Computed values

Crystal & Symmetry & System & Functional & Remark & Volume per atom [Å3/atom] & experimental value \\
\hline
orthorhombic CsGeBr$_3$ (cesium tribromogermanate) & Pnma, no. 62 & - & PET-OMat-S (machine-learned potential) & - & 36 & - \\
BN & F-43m & -0.5% biaxial strain in the (111) plane & DFT-PBEsol & - & 6 & unstrained BN (F-43m): volume = 5.91 Å³/atom (diffraction) \\
tetragonal BeS$_2$Zn & I$\bar{4}$2d, no. 122 & - & DFT-PBEsol & - & 16 & - \\
rhombohedral CuCN (copper cyanide) & R3m, no. 160 & - & rVV10 & - & 16 & - \\
orthorhombic Mg$_2$O$_7$SrTi$_2$ & Imm2, no. 44 & uniaxial strain ε = -3% along [100] & DFT-PBEsol & - & 11 & - \\
monoclinic CH$_5$NO$_2$ & Pc, no. 7 & P = 3 GPa & DFT (LDA) & - & 7 & - \\
γ-magnesium orthogermanate & - & under biaxial strain of +2% in the (001) plane & DFT-r2SCAN & - & 10 & unstrained Mg2GeO4 (Fd-3m): volume = 10.01 Å³/atom (diffraction) \\
monoclinic In$_2$SeTe & Cm, no. 8 & - & MACE-MPA-0+D3(BJ) (machine-learned potential) & doubtful: it relaxed to a cell whose proportions differ from the given one's by over 8% & 29 & - \\